Compound  Space group  Case  Functional  Remark  Result  measured
rock-salt chromium(III) nitride  #225  -  DFT-r2SCAN  -  calculated minimum direct band gap 0.64 eV  -
triclinic MgGaAt5  #2  -  r2SCAN+rVV10  -  ρ 6.75 g cm⁻³; ΔE vs. competing phases 34 meV atom⁻¹  -
orthorhombic CuIn2Si2N5  #36  -  DFT-r2SCAN  -  E_form -0.6 eV atom⁻¹  -
rhombohedral Be13C5N2  #160  -  DFT-r2SCAN  -  ρ 2.51 g cm⁻³; E_coh 5.32 eV atom⁻¹  -
orthorhombic SrYO(BO3)  #38  -  DFT-r2SCAN  -  E_form -3.3 eV atom⁻¹  -
monoclinic Ti2ON2  #15  -  DFT-r2SCAN  -  ρ 4.48 g cm⁻³; ΔE vs. competing phases 112 meV atom⁻¹; E_coh 6.44 eV atom⁻¹  -
triclinic Al2TaO5  #2  -  DFT-r2SCAN  -  atomic volume 11 Å^3/atom  -
cubic ScNi3H  #221  double counting: fixed, bands: pbesol, kelvin: 600  PBEsol+DMFT at 600 K with a fixed double counting, paramagnetic  -  DMFT gap in the paramagnetic phase 0.0 eV; DFT+DMFT mass enhancement factor 1.14; γ per formula unit (DMFT) 3.5 mJ/(mol K²); largest long-lived local moment along one axis in paramagnetic DMFT 0.00 Bohr magnetons; largest DMFT instantaneous on-site magnetic moment (z component) 0.98 Bohr magnetons  -
tetragonal Na2Zr2As2O  #139  -  DFT-r2SCAN  -  E_form -1.5 eV atom⁻¹  -
delafossite AgScO2  -  -  DFT-HSE06  -  calculated minimum direct band gap 4.16 eV; calculated band gap with SOC 3.50 eV  optical gap = 3.8 eV (powder, diffuse reflectance)
cubic Mg6Sn5P12  #217  -  DFT-HSE06  -  calculated bandgap 1.0 eV  -
hexagonal Ti7CrGa4  #194  -  DFT-r2SCAN  -  E_form -0.4 eV atom⁻¹  -
trigonal ZrSn2O6  #162  -  DFT-HSE06  -  calculated bandgap 5.0 eV  -
rhombohedral Li2GeIrO6  #146  -  DFT-r2SCAN  the magnetic order is undecided  magnetic moment per atom 0.0 Bohr magnetons per atom  -
rhombohedral FrDy2AlO5  #155  -  r2SCAN+rVV10  -  atomic volume 15 Å^3/atom  -
monoclinic CrV2O6  #4  -  r2SCAN+U  -  bulk modulus B0 176 GPa  -